DFT results

YTi$_{4}$N$_{5}$ (P2$_{1}$/m, no. 11) | r²SCAN | formation energy -1.9 eV per atom
Ta2Au2Ge (I4/mmm) | r²SCAN | formation energy 0.0 eV per atom
GaPO4 (Cmcm) | r²SCAN | shear modulus 65 GPa | Young's modulus 152 GPa
Al$_{2}$TiS$_{4}$ (P31m, no. 157) | r²SCAN+rVV10 | density 2.76 g/cm³ | energy above competing phases 82 meV/atom | cohesive energy 4.83 eV/atom
Pt$_{4}$Ge$_{5}$ (P$\bar{4}$c2, no. 116) | r²SCAN | density 11.98 g/cm³ | energy above competing phases 170 meV/atom | cohesive energy 4.95 eV/atom | states at Fermi level 0.43 per eV per atom
LiMgSc$_{5}$V$_{2}$N$_{8}$ (0001) surface (P3m1, no. 156) | r²SCAN | surface energy 0.8 J/m²
Cr3BC (Pnma) | r²SCAN | magnetic moment 0.0 μB per atom
CaRuSb$_{2}$Te$_{6}$ (Pm, no. 6) | r²SCAN | density 5.67 g/cm³ | energy above competing phases 197 meV/atom | cohesive energy 3.08 eV/atom
ZnIn2SnO6 (R3) | r²SCAN+rVV10 | volume 12 Å³ per atom
NbInSn (P6222) | r²SCAN | formation energy -0.1 eV per atom
HfTaN3 (R-3) | r²SCANh | magnetic moment 0.0 μB per atom
Ni$_{3}$Pd$_{4}$Ag (104) surface (P4/mmm, no. 123) | r²SCAN | work function 4.7 eV
TiTaO$_{3}$ (P$\bar{1}$, no. 2) | r²SCAN+U | magnetic moment 0.0 μB per atom
FeGe$_{2}$ (P4/mmm, no. 123), H$_{i}$ defect | r²SCAN | binding energy of one added H atom -0.74 eV | volume that one added H atom takes up 0.6 Å³ | change of the cell's net moment with one H atom added -1.49 μB
CuMgFeO$_{3}$ (P3m1, no. 156) | r²SCAN+U | volume 12 Å³ per atom
rutile MgF$_{2}$ | r²SCAN+rVV10 | bulk modulus 108 GPa; vs measured: bulk modulus 102 GPa (298 K)
Y$_{2}$MoO$_{5}$(O$_{2}$) (P2$_{1}$/c, no. 14), spin polarisation off | r²SCAN+rVV10 | formation energy -2.8 eV per atom
ScWCu$_{2}$C (I4/mmm, no. 139) | r²SCAN | formation energy -0.1 eV per atom
Cr3OsO6F2 (P21212) | HSE06 | computed least direct gap 2.10 eV
Ca$_{2}$SiO$_{4}$ (P4/mmm, no. 123) | r²SCAN | volume 11 Å³ per atom; vs measured: Ca2SiO4 (P21/c): volume 14.02 Å³/atom (298 K, diffraction)
Sc2Zr3O4N2I4 (P-3m1) | r²SCAN+rVV10 | shear modulus 27 GPa | Young's modulus 70 GPa
MgAgGa$_{3}$Sb$_{4}$ (P$\bar{4}$3m, no. 215) | r²SCAN+rVV10 | density 5.44 g/cm³ | energy above competing phases 154 meV/atom | cohesive energy 2.88 eV/atom | states at Fermi level 0.04 per eV per atom
Sc$_{2}$ZrO$_{4}$F$_{2}$ (Pbca, no. 61) | r²SCAN+rVV10 | formation energy -4.0 eV per atom
MgPdTe (F$\bar{4}$3m, no. 216) | r²SCAN+rVV10 | bulk modulus 87 GPa
YCrMoN$_{4}$ (P4$_{1}$22, no. 91) | r²SCAN | computed band gap 1.2 eV
La$_{5}$Mn$_{3}$N$_{8}$ (P4/mmm, no. 123) | r²SCAN | largest atomic moment 3.18 μB | magnetisation 0.00 T | size of the spin polarisation at Fermi level 0.00 % | lead of parallel spins over the best other order -19 meV per magnetic atom
MoP$_{2}$O$_{6}$ (P2$_{1}$/m, no. 11) | HSE06 | computed least direct gap 3.88 eV
As$_{2}$TeS$_{2}$ (Pnma, no. 62) | r²SCAN+rVV10 | formation energy 0.0 eV per atom
TiTa$_{3}$C (P2/m, no. 10) | r²SCAN | volume 15 Å³ per atom
Mn$_{2}$VTe$_{5}$ (C2/m, no. 12) | r²SCAN+rVV10 | volume 26 Å³ per atom
ScCr$_{2}$Zn (P4/nmm, no. 129) | r²SCAN | largest atomic moment 2.96 μB | magnetisation 0.00 T | size of the spin polarisation at Fermi level 0.00 %
Mn3N (P6322), (11-21) surface | r²SCAN | work function 4.1 eV